At the r2SCAN level, LaCo2H6 (space group Cmmm) shows a volume of 9 Å³ per atom.
According to r2SCAN, Zr2MoAu (space group P4/mmm) has a volume of 19 Å³ per atom.
According to r²SCAN+rVV10, Si(PO4)(OH) (space group C2/c) has a volume of 9 Å³ per atom.
At the r²SCAN+rVV10 level, Ba(BH4)Br (space group R3m) shows a volume of 15 Å³ per atom.
At the r²SCAN+rVV10 level, PdBi4I2 (space group I4/mcm) shows a volume of 35 Å³ per atom.
According to r2SCAN, Hf2V2AlC2N (space group P63/mmc) has a volume of 12 Å³ per atom.
At the r²SCAN+rVV10 level, HgBeGeSe4 (space group I-4) shows a volume of 24 Å³ per atom.
According to r²SCAN+rVV10, TlCNO (space group Ima2) has a volume of 17 Å³ per atom.
According to r²SCAN+rVV10, LuYBr3Cl3 (space group R3) has a volume of 31 Å³ per atom.
According to r²SCAN+rVV10, W2O2Cl3F (space group Cm) has a volume of 18 Å³ per atom.
In experiments on Bi4O7 (P-1), the volume is 15.47 Å³/atom (diffraction). According to r²SCAN+rVV10, Bi4O7 (space group Cmcm) (no spin) has a volume of 15 Å³ per atom.
Experiment gives Ba2Cd (I4/mmm) a volume of 46.23 Å³/atom (diffraction). According to r2SCAN, Ba2Cd (space group I4/mcm) has a volume of 48 Å³ per atom.
As measured, Na2LiAlF6 (P21/c) has a volume of 10.63 Å³/atom (293 K, diffraction). At the r²SCAN+rVV10 level, simmonsite Na2LiAlF6 shows a volume of 10 Å³ per atom.
Experimentally, NaAlSiO4 (P32) has a volume of 13.44 Å³/atom (300 K, diffraction). At the r²SCAN+rVV10 level, NaAlSiO4 (space group Pc) (treated as non-magnetic) shows a volume of 15 Å³ per atom.
According to r2SCAN, strontium lanthanum aluminate (SrLaAlO4) (space group I4mm) has a volume of 13 Å³ per atom.
Experiment gives MgSiP2 (I-42d) a volume of 20.65 Å³/atom (diffraction). According to r2SCAN, chalcopyrite magnesium silicon phosphide (space group I-42d) has a volume of 21 Å³ per atom.
According to PBE, Sc3Zr2Bi3 (space group P63/mcm) has a volume of 24 Å³ per atom.
According to r2SCAN, LiGeI3 (space group Cm) has a volume of 34 Å³ per atom.
Measurements on Li3LaBi2 (P-3m1) find a volume of 24.06 Å³/atom (200 K, diffraction). At the r²SCAN+rVV10 level, Li3LaBi2 (space group P-3m1) shows a volume of 24 Å³ per atom.
At the r2SCAN level, PdGeS (space group P213) shows a volume of 17 Å³ per atom.
At the r2SCAN level, BaSn2S2 (space group P-3m1) shows a volume of 35 Å³ per atom.
At the r2SCAN level, Zr2Ru2SbTe (space group P-4m2) shows a volume of 21 Å³ per atom.
According to r2SCAN, lithium tetrabromoaluminate (LiAlBr4) (space group I-4) has a volume of 32 Å³ per atom.
According to r²SCAN+rVV10, wurtz-stannite Cu2CdSiSe4 has a volume of 22 Å³ per atom.
At the HSE06 level, Mg3Ga2O6 (space group C2/m) shows a volume of 10 Å³ per atom.
At the r²SCAN+rVV10 level, rubidium lead bromide (RbPbBr3) (space group R-3) shows a volume of 40 Å³ per atom.
According to r2SCAN, GdOsH6 (space group P2/c) has a volume of 8 Å³ per atom.
According to r2SCAN, Mn2Ga2S5 (space group P-3m1) has a volume of 20 Å³ per atom.
According to r2SCAN, LiLuSn2 (space group Cmcm) has a volume of 23 Å³ per atom.
As measured, CsSn2Br5 (I4/mcm) has a volume of 34.36 Å³/atom (diffraction). According to r²SCAN+rVV10, CsSn2Br5 (space group Ima2) has a volume of 34 Å³ per atom.
At the PBEsol level, Li2CuSi (space group F-43m) shows a volume of 12 Å³ per atom.
At the r2SCAN level, TiNbH4 (space group P4/mmm) shows a volume of 7 Å³ per atom.